{"formula": "InGa2YN4", "sg": "P3m1", "xc": "PW91", "hole mass (harmonic mean over directions) [m_e]": 0.661}
{"formula": "CoSe (cobalt monoselenide)", "sg": "P63/mmc", "case": "at 4 GPa", "xc": "DFT (PBEsol)", "lattice constant a [Å]": 3.522, "lattice constant c [Å]": 5.065, "density [g/cm³]": 8.418, "mean distance to the nearest neighbour [Å]": 2.395, "shortest distance from Se to its first shell of neighbours [Å]": 2.395, "longest distance from Se to its first shell of neighbours [Å]": 2.395, "experimental value": "CoSe (NiAs type (B8), P63/mmc) at ambient pressure: a = 3.62, c = 5.29 Å; CoSe (freboldite, P63/mmc) at ambient pressure: density 7.56 g/cm³ (X-ray density)"}
{"formula": "MgSn2GeO4", "sg": "Cm", "xc": "GW (G0W0 from PBE)", "computed smallest direct gap [eV]": 2.994}
{"formula": "Ba2Zn3As2O2", "sg": "I4/mmm", "case": "+3% biaxial strain in the (100) plane, other dimensions held", "xc": "DFT (PBEsol)", "mean in-plane stress, positive in tension [GPa]": 3.952}
{"formula": "Mo4S5Se3", "sg": "Cm", "xc": "PBE+D3(BJ)", "hole mass (harmonic mean over directions) [m_e]": 0.787}
{"formula": "Hf3Zr2N5", "sg": "R-3m", "xc": "DFT (PBEsol)", "volume [Å³ per atom]": 11.5}
{"formula": "La3FeAl2O9", "sg": "P4/mmm", "case": "+2.4% biaxial strain in the (001) plane, other dimensions held", "xc": "PET-OMat-S (machine-learned potential)", "energy relative to the unstrained cell [meV/atom]": 10.28, "mean in-plane stress, positive in tension [GPa]": 5.685}
{"formula": "CdInAlO4", "case": "sheet", "xc": "DFT (PBE)", "computed band gap [eV]": 0.27}
{"formula": "Hf3TiSSe7", "case": "isolated sheet, +1% biaxial strain in its plane", "xc": "DFT (PBEsol)", "computed band gap [eV]": 0.19}
{"formula": "InGaAsSb", "sg": "P3m1", "xc": "PET-OMAD-S (machine-learned potential)", "formation energy [eV per atom]": -0.16}
{"formula": "4H-elemental silver", "sg": "P63/mmc", "xc": "RPBE+D3", "density of states within about 0.2 eV of the Fermi level [states/eV per atom]": 0.279, "mean Fermi velocity [10⁵ m/s]": 13.61}
{"formula": "ordered W0.5Mo0.5", "sg": "R3", "case": "-0.5% uniaxial strain along [1-100]", "xc": "PET-OMat-S (machine-learned potential)", "energy relative to the unstrained cell [meV/atom]": 0.259, "uniaxial stress, positive in tension [GPa]": -1.118}
{"formula": "Hf2Ta2TiSe10", "sg": "P3m1", "xc": "rev-vdW-DF2", "formation energy [eV per atom]": -1.06}
{"formula": "HfO2 (hafnium dioxide)", "sg": "P42/nmc", "xc": "DFT (PBE)", "remark": "doubtful", "lowest optical phonon at the zone centre (negative if imaginary) [cm⁻¹]": 41.65}
{"formula": "AlB3N4", "sg": "Pmm2", "case": "at 1 GPa", "xc": "rev-vdW-DF2", "longest distance from N to its first shell of neighbours [Å]": 1.585, "change in volume [%]": -2.793}
{"formula": "Pb2InTaO6 (lead indium tantalate)", "sg": "Pmm2", "xc": "DFT (PBE)", "computed band gap [eV]": 2.54}
{"formula": "ordered Mg0.25Zn0.75O", "sg": "I-42m", "xc": "PBEsol+U", "computed smallest direct gap [eV]": 1.862, "experimental value": "Mg0.25Zn0.75O (alloy, wurtzite, P63mc): band gap 3.8 eV (film, 300 K, optical absorption)"}
{"formula": "ordered Ta0.75Nb0.25P", "sg": "Pmmm", "xc": "revTPSS", "density of states within about 0.2 eV of the Fermi level [states/eV per atom]": 0.636}
{"formula": "VPtSSe3", "sg": "P3m1", "xc": "HSE06 hybrid DFT", "remark": "doubtful: the run may have ended in a false, metastable or unconverged electronic or spin state", "largest spin moment on one atom [μB]": 1.304}
{"formula": "Hf5TaN6", "sg": "Amm2", "xc": "DFT-LDA", "density of states within about 0.4 eV of the Fermi level [states/eV per atom]": 0.281}
{"formula": "Pb6S3Se2Te", "sg": "P4/mmm", "xc": "DFT (PBE)", "computed smallest direct gap [eV]": 0.377}
{"formula": "ordered Cd0.5Hg0.5Te", "sg": "P3m1", "xc": "Stillinger-Weber (force field)", "remark": "without LO-TO splitting", "highest zone-center phonon [cm⁻¹]": 198}
{"formula": "Li2AgAl", "sg": "F-43m", "case": "on the lattice of Li2AgSn", "xc": "rev-vdW-DF2", "computed band gap [eV]": 0.00}
{"formula": "Fe2B2O5", "sg": "P-1", "xc": "PBE+U", "lattice constant a [Å]": 3.305, "lattice constant b [Å]": 6.217, "lattice constant c [Å]": 9.504, "experimental value": "a = 3.239, b = 6.168, c = 9.387 Å (single crystal, single-crystal X-ray diffraction, on the paper's own axes)"}
{"formula": "Zr2SiGe", "sg": "Pmn21", "case": "-1% biaxial strain in the (001) plane", "xc": "PET-OMat-S (machine-learned potential)", "energy relative to the unstrained cell [meV/atom]": 3.102, "mean in-plane stress, positive in tension [GPa]": -2.746}
{"formula": "MnFeNiO4", "sg": "Imma", "case": "+0.8% uniaxial strain along [100]", "xc": "MACE-MPA-0 (machine-learned potential)", "volume [Å³ per atom]": 11.1}
{"formula": "GaAlAsSb", "sg": "P3m1", "xc": "DFT-LDA", "volume [Å³ per atom]": 25.1}
{"formula": "Pb2SeTe", "sg": "P-4m2", "xc": "DFT (PBE)", "computed band gap [eV]": 0.42, "experimental value": "PbSe0.5Te0.5 (alloy, Fm-3m): band gap 0.3 eV (300 K, optical gap)"}
{"formula": "Hf2ZrTiSi4", "sg": "Pm", "xc": "DFT (PBEsol)", "density of states within about 0.2 eV of the Fermi level [states/eV per atom]": 0.267}
{"formula": "TiTaCo2Si2", "sg": "Pmn21", "case": "+1% uniaxial strain along [001]", "xc": "AM05", "computed band gap [eV]": 0.00}
{"formula": "In5Al3P8", "sg": "R3m", "case": "R3m order with 25% unlike pairs", "xc": "SevenNet-0 (machine-learned potential)", "volume [Å³ per atom]": 24.2}
{"formula": "TaCo3", "sg": "R-3m", "case": "+1.5% uniaxial strain along [0001]", "xc": "EAM (force field)", "energy relative to the unstrained cell [meV/atom]": 2.156, "uniaxial stress, positive in tension [GPa]": 3.793}